First-principles data

Q: What does optB88-vdW give for orthorhombic CuLaO3 (Ama2, No. 40)?
A: The volume is 14.2 Å³ per atom.
Measurements on CuLaO3 (P4/mmm) find a volume of 11.59 Å³/atom (diffraction).

Q: What does SevenNet-l3i5 (machine-learned potential) give for monoclinic NiCo2Se4 (C2/m)?
A: The volume is 16.5 Å³ per atom.

Task: estimate the DFT (r2SCAN) result for orthorhombic Ag2CuLiCl4 (Pmm2, No. 25).
Answer: volume 23.1 Å³ per atom

Task: estimate the DFT-PBEsol result for orthorhombic CuBa2O3 (Immm, No. 71) (under biaxial strain of +2.4% in the (001) plane).
Answer: volume 17.1 Å³ per atom

Task: estimate the DFT (r2SCAN) result for rhombohedral ordered In0.75Ga0.25N (R-3m, No. 166).
Answer: volume 11.9 Å³ per atom

Q: What does r2SCAN+rVV10 give for rhombohedral Cr9W4 (R-3m, No. 166) (under biaxial strain of -0.8% in the (0001) plane)?
A: The volume is 12.7 Å³ per atom.

Q: What does hybrid DFT (HSE06) give for cubic Fr2TeCl6 (Fm-3m, No. 225)?
A: The volume is 35.6 Å³ per atom.

Task: estimate the DFT-PBEsol result for cubic SnAg2Mn (Fm-3m, No. 225).
Answer: volume 17.7 Å³ per atom